{"formula": "Zn2SSe", "sg": "Ima2, #46", "xc": "DFT (PBE)", "ΔHf [eV/atom]": -0.74}
{"formula": "ZrSeTe", "case": "sheet", "xc": "DFT (PBEsol)", "work function [eV]": 4.97}
{"formula": "CuZnO2", "sg": "P3m1, #156", "xc": "DFT (PBEsol)", "V/N [Å³ per atom]": 11.5}
{"formula": "FePtPdNi", "sg": "Pmmm, #47", "case": "(010) in-plane biaxial strain of +1.2%", "xc": "DFT (PBE)", "longest Pt–neighbour distance in the first coordination sphere [angstrom]": 2.726, "out-of-plane strain ε⊥ for the (010) orientation [%]": -1.358}
{"formula": "LiBiO3", "sg": "R-3", "xc": "DFT (PBE)", "remark": "without LO-TO splitting", "ω_max(Γ) [cm⁻¹]": 518}
{"formula": "RbYCdN2", "sg": "Ima2, #46", "xc": "HSE06 hybrid DFT", "remark": "doubtful: it includes the strain energy of another functional's geometry", "relative energy E_rel (reference: P-4m2 ordering) [meV/atom]": 101.2}
{"formula": "alpha-elemental boron", "sg": "R-3m, #166", "case": "+1.5% strain applied along the [1-100] axis", "xc": "PBE0@PBE", "theoretical lowest direct bandgap [eV]": 3.064, "experiment": "B (amorphous): smallest direct gap 2.08 eV (298 K, onset of direct absorption, tentative assignment, 0.37 um film, optical absorption)"}
{"formula": "NaCl-type stannous sulfide", "xc": "SevenNet-0 (machine-learned potential)", "polycrystalline P-wave velocity [km/s]": 3.933, "polycrystalline transverse sound velocity [km/s]": 1.925, "Debye temperature ΘD from the average sound velocity [K]": 220.1, "experiment": "SnS (Pnma): longitudinal speed of sound 3715 m/s, or 3.715 km/s (ultrasonic pulse echo), transverse speed of sound 1701 m/s (ultrasonic pulse echo); SnS (orthorhombic, Pnma): Debye temperature 270 K (80 K)"}
{"formula": "Sb2SSeTe", "sg": "R3m, #160", "case": "(0001) in-plane biaxial strain of +1.5%", "xc": "DFT-LDA", "electron band mass [m_0]": 0.21}
{"formula": "MgZn", "sg": "P6_3/mmc, #194", "case": "-1.2% strain applied along the [0001] axis", "xc": "DFT (PBE)", "electronic density of states near the Fermi level (within about 0.4 eV) [states/eV per atom]": 0.327, "uniaxial stress σ (positive in tension) [GPa]": -0.689}
{"formula": "AlInGa2Sb4", "sg": "P-4m2", "case": "-1.5% biaxial strain in the (100) plane, other dimensions held", "xc": "AM05", "strain energy per atom [meV/atom]": 5.323, "avg. in-plane stress (+ = tension) [GPa]": -1.924}
{"formula": "InBAsSb", "sg": "Pmm2, #25", "case": "(001) in-plane biaxial strain of +0.5%", "xc": "PET-MAD-S 1.6 (machine-learned potential)", "remark": "doubtful: it relaxed to a cell whose proportions differ from the given one's by over 8%", "V/N [Å³ per atom]": 22.7}
{"formula": "Mn2PtPd3Ni6", "sg": "Pmm2, #25", "xc": "DFT (PBE)", "electronic density of states near the Fermi level (within about 0.4 eV) [states/eV per atom]": 1.116, "spin polarization ratio near the Fermi energy [%]": -33.14, "largest on-site spin moment [μ_B]": 3.716}
{"formula": "ZrWS4", "sg": "P-6m2", "case": "-2% biaxial strain in the (0001) plane", "xc": "DFT-LDA", "remark": "doubtful: the average over energy may be far from the value at the Fermi level itself, and can even change the other way", "electronic density of states near the Fermi level (within about 0.2 eV) [states/eV per atom]": 0.178}
{"formula": "AuFeOTe", "sg": "Cmme, #67", "xc": "SevenNet-0 (machine-learned potential)", "highest zone-center phonon frequency of the computed cell [cm⁻¹]": 397.6}
{"formula": "L12 Ni3Fe", "xc": "r2SCAN meta-GGA", "magnetic moment [μB per atom]": 1.31, "experiment": "saturation moment per atom 1.2 μB (Cu3Au type, ordered, approximate)"}
{"formula": "Sn2OS", "sg": "P-4m2, #115", "xc": "rev-vdW-DF2", "ΔHf [eV/atom]": -0.65}
{"formula": "Ge4S2SeTe", "sg": "Pm, #6", "case": "(001) in-plane biaxial strain of +1%", "xc": "rev-vdW-DF2", "V/N [Å³ per atom]": 24.0}
{"formula": "OsSb2", "sg": "Pnnm", "case": "+1% uniaxial strain along [100]", "xc": "r2SCAN meta-GGA", "longest Sb–neighbour distance in the first coordination sphere [angstrom]": 3.231, "average lateral strain [%]": -0.305}
{"formula": "Ag4PdCoSn2", "sg": "Pm, #6", "xc": "DFT (PBEsol)", "⟨dNN⟩ (Co site, 12-fold coordination) [angstrom]": 2.851}
{"formula": "K3As", "sg": "Fm-3m", "xc": "DFT-LDA", "V/N [Å³ per atom]": 29.8, "experiment": "K3As (P63/mmc): volume 36.99 Å³/atom (diffraction)"}
{"formula": "ScLuO3", "sg": "P3m1, #156", "case": "(0001) in-plane biaxial strain of +3.6%", "xc": "DFT (PBE)", "out-of-plane strain ε⊥ for the (0001) orientation [%]": -4.071}
{"formula": "Pd2Cu2InSnBi2", "sg": "P3m1, #156", "case": "[1-100]–[0001] shear strain: +1.12%", "xc": "r2SCAN meta-GGA", "mean nearest-neighbour distance [angstrom]": 2.685, "minimum distance from Bi to its nearest neighbors [angstrom]": 2.750, "longest Bi–neighbour distance in the first coordination sphere [angstrom]": 2.842}
{"formula": "CdCo3O4", "sg": "P3m1, #156", "xc": "DFT (PBE)", "remark": "not the ground state; doubtful", "electronic density of states near the Fermi level (within about 0.2 eV) [states/eV per atom]": 0.510, "spin polarization ratio near the Fermi energy [%]": -85.20}
{"formula": "Sr2HfRuO6", "sg": "C2/m", "case": "-1% biaxial strain in the (100) plane", "xc": "DFT (PBEsol)", "theoretical band gap [eV]": 0.00}
{"formula": "K2LiBiCl6", "sg": "P4/mmm, #123", "xc": "DFT-LDA", "electron band mass [m_0]": 0.19}
{"formula": "VWN2", "sg": "Pmm2", "xc": "r2SCAN meta-GGA", "V/N [Å³ per atom]": 9.4}
{"formula": "Cd2MgS3", "sg": "P3m1", "case": "+2.4% biaxial strain in the (0001) plane", "xc": "GLLB-SC", "orientationally averaged effective hole mass (harmonic average) [m_0]": 0.499}
{"formula": "GaAl3P2As2", "sg": "Pm, #6", "case": "(001) in-plane biaxial strain of +2%", "xc": "PET-OMat-S (machine-learned potential)", "strain energy per atom [meV/atom]": 8.362, "avg. in-plane stress (+ = tension) [GPa]": 2.970}
{"formula": "CdSrHg2", "sg": "Fm-3m, #225", "xc": "r2SCAN meta-GGA", "electronic density of states near the Fermi level (within about 0.2 eV) [states/eV per atom]": 0.477, "average band velocity magnitude at EF [10⁵ m/s]": 8.851}
{"formula": "ZrTaSi2", "sg": "P2_1/m, #11", "xc": "r2SCAN meta-GGA", "remark": "doubtful: it includes the strain energy of another functional's geometry", "ΔHf [eV/atom]": -0.68}
{"formula": "lithium orthoantimonate", "sg": "I4/mmm, #139", "xc": "HSE06 hybrid DFT", "theoretical band gap [eV]": 3.51}